PBE+D3(BJ) run on WSSe [Imm2], sheet, 1 layer finished: ionization potential (IP) = 5.3 eV
PBE+D3(BJ) run on monoclinic InSe, 2D sheet, 2L finished: ionization potential (IP) = 5.5 eV
optB88-vdW run on 3R-WS2 [R3m], sheet, 4 layers (remark: doubtful) finished: ionization potential (IP) = 5.3 eV [lab value: WS2 (R3m): ionisation energy = 5.74 eV (film, 1 layer)]
DFT-LDA run on 3R-MoS2 [R3m], sheet, 4 layers (remark: doubtful) finished: ionization potential (IP) = 5.3 eV [lab value: MoS2 (2H monolayer, P63/mmc): ionisation energy = 6.02 eV (monolayer, UPS)]
GGA-PBEsol run on (010)-oriented GaAlAs₂ surface [Cm], 6.0 Å slab finished: ionization potential (IP) = 5.4 eV
GGA-PBEsol run on Si3Ge2Sn [P3m1], (11-20) surface, 4.0 Å film, hydrogen-capped finished: ionization potential (IP) = 5.0 eV
SCAN run on (010)-oriented SnGe₂N₄ surface [P2₁/m], 8.0 Å slab finished: ionization potential (IP) = 6.0 eV
DFT-LDA run on MgSn₃O₄ [Pmm2], 2D sheet, 2L (remark: doubtful) finished: ionization potential (IP) = 4.8 eV
rev-vdW-DF2 run on SnGePI [Pmn2₁], 2D sheet, 1-layer slab finished: ionization potential (IP) = 5.4 eV
PBE+D3(BJ) run on (110)-oriented B2 CsI surface, 12.7 Å slab finished: ionization potential (IP) = 4.9 eV [lab value: CsI (Pm-3m): ionisation energy = 6.45 eV (photoelectric threshold)]
GGA-PBE run on PbSe [Cmcm], 2D sheet, 4L finished: ionization potential (IP) = 4.3 eV
HSE06@PBE run on W₂Se₃Te [C2/m], 2D sheet, 1-layer slab (remark: doubtful) finished: ionization potential (IP) = 4.9 eV
rSCAN run on wurtzite BeSe [P63mc], (11-20) surface, 3.7 Å film finished: ionization potential (IP) = 6.8 eV
HSE run on (100)-oriented Ga₂S₃ surface [Imm2], 7.3 Å slab finished: ionization potential (IP) = 7.1 eV
PBE+D3(BJ) run on CdTeMoO₆ [P4̄2₁m], 2D sheet, 2L finished: ionization potential (IP) = 8.0 eV
HSE06@PBE run on CdHgS2 [P3m1], (11-20) surface, 8.4 Å film finished: ionization potential (IP) = 6.6 eV